| Crystal | Space group | Case | observed | Method | Remark | Result |
|---|---|---|---|---|---|---|
| CdZn3SnO6 | R3m | - | - | SevenNet-0+D3(BJ) (machine-learned potential) | without LO-TO splitting | highest phonon wavenumber at q = 0 (without LO–TO splitting) 578 cm⁻¹ |
| h-BN | P6_3/mmc, hexagonal | +1.2% uniaxial strain along [1-100] | unstrained BN (graphite-like, P63/mmc): density 2.25 g/cm³ (crystal specific gravity); unstrained BN (hexagonal (layered), P63/mmc): a = 2.504, c = 6.661 Å | r2SCAN+rVV10 | - | a-axis lattice constant 2.523 Å; unit-cell edge length c 6.457 Å; crystal density 2.332 g/cc; mean distance to the closest neighbouring atom 1.448 Å; minimum first-shell distance around B 1.448 Å; longest B bond length in the first coordination shell 1.458 Å |
| ordered In0.5Al0.5N | P3m1, trigonal | +1% biaxial strain in the (11-20) plane | - | PBEsol on HSE06 bands+SOC | - | direction-averaged μe at room temperature 1050 cm²/Vs; electron mobility μn (avg. in strained plane, T = 300 K) 1062 cm²/Vs; out-of-plane electron mobility at room temperature under in-plane strain 1026 cm²/Vs; hole mobility at room temperature averaged over x, y and z 55.62 cm²/Vs; average hole mobility in the strained plane at room temperature 24.09 cm²/Vs; component of the hole mobility tensor normal to the strained plane at room temperature 118.7 cm²/Vs |
| Ag2Au2La | Immm, orthorhombic | - | - | DFT-HSE06 | - | volume 22.0 Å³/atom |
| rocksalt NZr | Fm-3m, cubic | +1.2% uniaxial strain along [001] | - | DFT-r2SCAN | - | (ρλ)_ab 6.680 10⁻¹⁶ Ω m²; ρλ figure of merit for c-axis transport 6.849 10⁻¹⁶ Ω m²; strain energy 2.607 meV per atom; uniaxial tensile stress (negative in compression) 5.639 GPa |
| B1 HfN | - | +3.6% shear strain between [001] and [110] | unstrained HfN (Fm-3m): band gap 0 eV (a metal, no gap) | DFT-HSE06 | - | calculated E_gap 0.00 eV |
| B2LiRu2 | P4/mbm, tetragonal | - | - | DFT-r2SCAN | - | intrinsic resistivity at 300 K 37.4 μΩ-cm |
| HfS4Se2V2 | P-3m1, trigonal | - | - | r2SCAN+rVV10 | - | frequency of the lowest Γ-point optical mode (negative values denote imaginary frequencies) 23.46 cm⁻¹ |
| NSeTa | C2/m, monoclinic | - | - | DFT-HSE06 | without LO-TO splitting | highest phonon wavenumber at q = 0 (without LO–TO splitting) 863 cm⁻¹ |
| ZnHfO3 | Pnma | - | - | DFT-r2SCAN | - | volume 11.3 Å³/atom |
| BaNb2O6 | C2/m, monoclinic | - | - | DFT-r2SCAN | - | electron effective mass m* 1.10 m_0 |
| BeAg2I2Br2 | Fmm2 | - | - | GFN1-xTB (tight binding) | - | compression modulus 15 GPa |
| Li3NbO4 | I4/mmm, tetragonal | +1.5% biaxial strain in the (110) plane | - | DFT-r2SCAN | - | strain energy 2.953 meV per atom; avg. in-plane stress (+ = tension) 3.483 GPa |
| NbPt4 | I4/m, tetragonal | - | - | DFT-r2SCAN | without LO-TO splitting | highest phonon wavenumber at q = 0 (without LO–TO splitting) 171 cm⁻¹ |
| NaPbSb | F-43m | - | - | DFT-PBEsol | - | formation energy -0.15 eV per atom |
| ScIn2Al | I-4m2 | - | - | DFT-PBEsol | - | volume 20.7 Å³/atom |
| Li5Ni | P-62m | - | - | MACE-MPA-0 (machine-learned potential) | - | frequency of the lowest Γ-point optical mode (negative values denote imaginary frequencies) 120.5 cm⁻¹ |
| AsTe2Tl | R3m, rhombohedral | - | - | DFT-r2SCAN | - | frequency of the lowest Γ-point optical mode (negative values denote imaginary frequencies) 37.92 cm⁻¹ |
| BaO8Si2Sr2Zn | P-3m1, trigonal | -0.75% biaxial strain in the (11-20) plane | - | DFT-PBEsol | - | frequency of the lowest Γ-point optical mode (negative values denote imaginary frequencies) -39.88 cm⁻¹; one-third of the trace of the high-frequency dielectric tensor 3.568; zero-frequency electronic refractive index (directional average) 1.889 |
| InLa2Te | P4/mmm, tetragonal | - | - | r2SCAN+rVV10 | - | volume 34.5 Å³/atom |
| AuSbSr2 | Amm2, orthorhombic | - | - | PET-OMAD-S (machine-learned potential) | - | formation energy -0.88 eV per atom |
| CdKNaS2 | I-4m2, tetragonal | - | - | PET-OMAD-S (machine-learned potential) | - | c11 57.80 GPa; c12 10.24 GPa; c13 8.37 GPa; c33 38.76 GPa; c44 -1.54 GPa |
| Ge3N4 | P31c | -2.4% uniaxial strain along [11-20] | unstrained Ge3N4 (α, P31c): a = 8.202, c = 5.941 Å, density 5.25 g/cm³ | DFT-r2SCAN | - | a-axis lattice constant 8.213 Å; unit-cell edge length c 5.971 Å; crystal density 5.302 g/cc; mean distance to the closest neighbouring atom 1.825 Å; minimum first-shell distance around Ge 1.818 Å; longest Ge bond length in the first coordination shell 1.847 Å |
| LuNaPo2 | R-3m, rhombohedral | +0.8% uniaxial strain along [11-20] | - | DD-PBE0 | - | calculated E_gap 1.69 eV |
| CoMn | Pm-3m, cubic | - | - | optB88-vdW+SOC | - | N(E) within ~0.2 eV of EF 0.899 states/eV per atom; maximum local spin moment 2.797 μB; max. abs. orbital moment on a single atom 0.041 μB |
| C2Hf4InZn | P-6m2, hexagonal | - | - | SevenNet-0 (machine-learned potential) | - | modulus of rigidity (Hill average) 47.21 GPa; E_Hill 125.4 GPa; c11 203.5 GPa; c12 86.32 GPa; c13 92.89 GPa; c33 152.1 GPa |
| Sr2HfPtO6 | C2/m | +3% biaxial strain in the (001) plane | - | DFT-r2SCAN | without LO-TO splitting | highest phonon wavenumber at q = 0 (without LO–TO splitting) 782 cm⁻¹ |
| Ge4OS7 | P1, triclinic | - | - | DFT-r2SCAN | doubtful: two programs disagree under PBEsol | mean separation ⟨d⟩ between oxygen and its 2 closest neighbors 1.777 Å |
| AsS4Sc4 | I4/m, tetragonal | - | - | TM | - | formation energy -1.86 eV per atom |
| YTiPt | P4/nmm | - | - | rMS-RPBEl | - | volume 21.7 Å³/atom |
| V4CuZn | P4/mmm | - | - | DFT-HSE06 | - | frequency of the lowest Γ-point optical mode (negative values denote imaginary frequencies) 76.58 cm⁻¹ |
| ZrRh2Zn | Fm-3m | on the lattice of TiRh2Zn | - | DFT-PBEsol | - | e-ph coupling constant 0.106; mean free path of electrons at room temperature 27.52 nm |